Computed values

crystal, symmetry, functional, remark, mean atomic volume [Å^3/atom], experimental value
monoclinic MoTi₃ZrHfN₆, Cm, PET-OMat-S (machine-learned potential), -, 11, -
Pb3Se2Te, Immm, r2SCAN, -, 31, -
δ-GaSe, P6₃mc, rev-vdW-DF2, -, 25, volume 24.41 Å³/atom (diffraction)
rhombohedral InBiSe₃, R3m, PET-MAD-S 1.6+D3(BJ) (machine-learned potential), -, 27, -
hexagonal CoIrMn₂Ge₂, P6̄m2, PBEsol, -, 13, -
zinc-blende Si₀.₅Ge₀.₅, F4̄3m, LDA, -, 21, -
Sn4Se7S, P1, LDA, -, 28, -
monoclinic ordered In₀.₅Al₀.₅N, Pm, PBE, -, 13, -
orthorhombic ordered In₀.₇₅Al₀.₂₅Sb₀.₁₂₅As₀.₈₇₅, Amm2, AM05, -, 28, -
monoclinic ZnMg₅O₆, C2/m, PBEsol, -, 9, -
trigonal SrGe₂, -, PET-OMat-S (machine-learned potential), -, 26, volume 25.11 Å³/atom (diffraction)
2H-InCuO₂, -, PET-MAD-S 1.6 (machine-learned potential), -, 14, InCuO2 (R-3m): volume 13.60 Å³/atom (diffraction)
orthorhombic SnSi₂O₆, C222, PBEsol, -, 16, -
triclinic ordered Ba₀.₂₅Sr₀.₇₅SnO₂, P1, SevenNet-l3i5+D3(BJ) (machine-learned potential), -, 18, -
hexagonal ordered Sr₃Al₀.₅In₀.₅N₃, P6̄, PBEsol, -, 19, -
rucklidgeite (Bi₂PbTe₄), -, LDA, -, 33, -
hexagonal MoBaS₃, P6₃/mmc, CHGNet 0.3.0 (machine-learned potential), doubtful: it relaxed to a cell whose proportions differ from the given one's by over 8%, 23, -
beta-tin Si, I41/amd, GFN1-xTB (tight binding), -, 17, "Si (Fd-3m): volume 20.02 Å³/atom (298 K, diffraction)"
tetragonal LiSbSe₂, P4/nmm, MACE-MPA-0+D3(BJ) (machine-learned potential), -, 23, -
monoclinic AlGa₂YN₄, P2/m, PBE, -, 11, -
cubic ordered CuBr₀.₇₅Cl₀.₂₅, P4̄3m, PET-OMAD-S+D3(BJ) (machine-learned potential), -, 20, -
cubic AlN, F4̄3m, PBE, -, 11, AlN (P63mc): volume 10.43 Å³/atom (diffraction)
hexagonal PbGe₂C, P6̄m2, PBE, -, 22, -
cubic PbSn₃Te₄, Pm3̄m, PBE, -, 34, -